Task: estimate the DFT (PBEsol) result for ordered K₀.₅Na₀.₅BaBr₃ (No. 146).
Answer: cell volume per atom 38 Å3/atom

Task: estimate the optB86b-vdW result for AlB2-type ZrB₂ (No. 191).
Answer: cell volume per atom 10 Å3/atom
In the lab, it shows a volume of 10.18 Å³/atom (diffraction).

Q: What does r2SCAN meta-GGA give for PbPtS2Se2 (Imm2)?
A: The cell volume per atom is 26 Å3/atom.

Task: estimate the HSE06 hybrid DFT result for LuTiN₂ (No. 166).
Answer: cell volume per atom 11 Å3/atom

Q: What does r2SCAN meta-GGA give for CuScS₂ (No. 122) (applied [001]–[110] shear of +3.38%)?
A: The static dielectric constant is 10.

Task: estimate the SCAN+rVV10 result for In₄AlN₂As₃ (No. 160) (in the unit cell of Ga₄AlN₂As₃).
Answer: calculated band gap 0.0 eV

Q: What does HSE06 hybrid DFT give for LaSc₃N₄ (No. 215)?
A: The calculated direct band gap is 3.192 eV.

Task: estimate the PET-OMat-S (machine-learned potential) result for SrCr₂F₆ (No. 162).
Answer: lowest zone-centre optic mode frequency (negative when imaginary) -427.6 1/cm

Task: estimate the rSCAN result for Mo₂CrS₂Se₄ (No. 156) (-3% (0001) biaxial strain, out-of-plane dimension fixed) (remark: not the ground state; doubtful: the gap is so narrow that the bands may be crossed or inverted).
Answer: calculated direct band gap 0.017 eV

Task: estimate the r2SCAN+rVV10 result for Al2SeS (Cm).
Answer: effective mass of electrons 0.47 m0

Q: What does r2SCAN meta-GGA give for CdTi₂Mo (No. 123)?
A: The ρ_0 × λ (∥ c) is 13.05 10⁻¹⁶ Ω m².

Task: estimate the r2SCAN meta-GGA result for BaZn₂GaSn (No. 107).
Answer: cell volume per atom 24 Å3/atom

Q: What does PET-OMat-S (machine-learned potential) give for GdZn₂Al₂ (No. 139)?
A: The modulus of rigidity (Hill average) is 49.54 GPa, the VRH-averaged elastic modulus E is 122.2 GPa, the stiffness matrix element C11 is 126.5 GPa, the stiffness matrix element C12 is 40.00 GPa, the stiffness matrix element C13 is 56.71 GPa and the stiffness matrix element C33 is 128.0 GPa.

Q: What does DFT (PBEsol) give for TiZr₂Ru (No. 139)?
A: The electron-phonon resistivity at 300 K is 29 μΩ·cm.

Task: estimate the rVV10 result for 3R-TaS₂ (No. 160) (+1% (0001) biaxial strain).
Answer: cell volume per atom 20 Å3/atom
As measured, unstrained TaS2 (Fmm2) has a volume of 35.06 Å³/atom (diffraction).

Task: estimate the rigid-ion Morse (force field) result for ZnGeO3 (Amm2).
Answer: cell volume per atom 14 Å3/atom

Task: estimate the DFT (PBEsol) result for Ba₂Cd₂In (No. 71).
Answer: longitudinal wave velocity of the polycrystalline aggregate 2.741 km/s, transverse sound velocity v_t of the polycrystalline aggregate 1.467 km/s and Debye temperature (elastic) 152.0 K

Task: estimate the DFT-LDA result for SrPd₃Au₂ (No. 191).
Answer: N(E) within ~0.2 eV of E_F 0.571 states/eV per atom

Task: estimate the r2SCAN+D3(BJ)-ATM result for ScCd₂BiO₆ (No. 146).
Answer: effective mass of electrons 0.29 m0

Task: estimate the r2SCAN meta-GGA result for CaCrMnP₂ (No. 119) (+3% (100) biaxial strain).
Answer: N(E) within ~0.2 eV of E_F 0.511 states/eV per atom, spin polarization ratio near the Fermi energy -24.62 % and maximum local spin moment 2.714 μB

Task: estimate the DFT (PBEsol) result for ordered K₀.₅Na₀.₅AlSi (No. 99).
Answer: modulus of rigidity (Hill average) 17.83 GPa, VRH-averaged elastic modulus E 44.40 GPa, stiffness matrix element C11 72.12 GPa, stiffness matrix element C12 33.45 GPa, stiffness matrix element C13 15.53 GPa and stiffness matrix element C33 27.69 GPa

Task: estimate the DFT-LDA result for ordered Hf₀.₂₅Zr₀.₅Ti₀.₂₅N (No. 65).
Answer: N(E) within ~0.2 eV of E_F 0.395 states/eV per atom

Task: estimate the r2SCAN meta-GGA result for InGaBP₃ (No. 186) (-3% (0001) biaxial strain, out-of-plane dimension fixed).
Answer: lowest zone-centre optic mode frequency (negative when imaginary) 39.50 1/cm

Q: What does WC give for BP (No. 194)?
A: The cell volume per atom is 10 Å3/atom.
As measured, BP (F-43m) has a volume of 11.68 Å³/atom (diffraction).

Q: What does r2SCAN meta-GGA give for LaPdZnGa₂ (No. 119)?
A: The cell volume per atom is 20 Å3/atom.

Q: What does DFT (PBEsol) give for Ga2STe2 (Imm2) (at 6 GPa) (remark: doubtful)?
A: The static dielectric constant is 15.

Q: What does DFT (PBEsol) give for ordered La₂In₂Se₀.₅S₀.₅ (No. 12)?
A: The cell volume per atom is 27 Å3/atom.

Task: estimate the HSE06 hybrid DFT result for B3 BeS.
Answer: calculated band gap 4.1 eV
In experiments on it, the band gap is 5.5 eV.

Q: What does r2SCAN+D4 give for Cs2Cd2F4BrCl (I4mm)?
A: The static dielectric constant is 5.

Task: estimate the DFT (PBEsol) result for CaRu₂Al₃ (No. 123).
Answer: N(E) within ~0.2 eV of E_F 0.588 states/eV per atom

Q: What does PET-OMAD-S (machine-learned potential) give for Zr₂MgIn (No. 47)?
A: The modulus of rigidity (Hill average) is 35.03 GPa, the VRH-averaged elastic modulus E is 92.22 GPa, the Poisson's ratio (Hill) is 0.316, the longitudinal wave velocity of the polycrystalline aggregate is 4.540 km/s, the transverse sound velocity v_t of the polycrystalline aggregate is 2.354 km/s and the Debye temperature (elastic) is 283.8 K.

Q: What does WC give for Mn2WCo3Pt3Ni3 (P-1)?
A: The magnetic moment per atom is 1.0 μB per atom.